How well do first-principles methods describe Ni7(TeO3)6Cl2 (R-3)?

Volume. Calculations give 14.8 Å³/atom with r2SCAN+U. In the lab it is 14.63 Å³/atom (293 K, diffraction).